magnesium titanium sulfide MgTiS3 (P4mm) by rev-vdW-DF2 (remark: doubtful) → hole effective mass (harmonic mean over directions) 0.837 m_e
BiSbSeTe2, nanosheet, +2% in-plane biaxial strain by PET-MAD-S 1.6 (machine-learned potential) → strain-induced change in total energy 5.216 meV/atom, mean in-plane 2D stress (positive = tensile) 1.265 N/m
molybdenum arsenide MoAs (I41md) by PW91 → electronic DOS in a window of about ±0.2 eV centered on the Fermi energy 0.711 states/eV per atom, mean carrier speed at the Fermi energy 3.415 10⁵ m/s
indium gallium nitride InGaN2 (P3m1) by DFT (PBEsol) → Debye temperature from elastic constants 458.1 K
WMo3S8 (P-6m2), -0.5% biaxial strain in the (0001) plane by PBE0@PBE → calculated energy band gap 1.9 eV
Fe3PdN (Pm-3m) by DFT (r2SCAN) → mean atomic volume 11 Å³/atom
fcc Ir by DFT (PBE) → mean atomic volume 14 Å³/atom [experiment: volume = 14.15 Å³/atom (diffraction)]
scandium copper indium oxide ScCu2InO4 (P-3m1) by DFT (PBEsol) (remark: doubtful) → average high-frequency dielectric constant 5.781, zero-frequency electronic refractive index (directional average) 2.404